With PBEsol, we obtain for LiNaTa2O6 (Amm2) a cell volume per atom of 12.3 Å³/atom. With SOGGA, we obtain for Sr3Mg3In2Ga (P-62m) a cell volume per atom of 28.6 Å³/atom. Calculations on Ga3B3As4P2 (P3m1) with PET-MAD-S 1.6 (machine-learned potential) yield a cell volume per atom of 17.2 Å³/atom. Calculations on HfFe4Zr (F-43m) with LDA (remark: doubtful) yield a cell volume per atom of 12.9 Å³/atom. With PBEsol, we obtain for PdV2AsTe (P21/m) a cell volume per atom of 17.5 Å³/atom. With PET-OMat-S (machine-learned potential), we obtain for CeAg2In (Fm-3m) a cell volume per atom of 22.7 Å³/atom. Experimentally, CeAg2In (Fm-3m) has a volume of 22.45 Å³/atom (diffraction). With r2SCAN+D3(BJ), we obtain for TiBrI2 (Ama2) a cell volume per atom of 34.3 Å³/atom. With PBEsol, we obtain for La2Ni2Au (Cmmm) (-0.8% biaxial strain parallel to (001)) a cell volume per atom of 20.4 Å³/atom.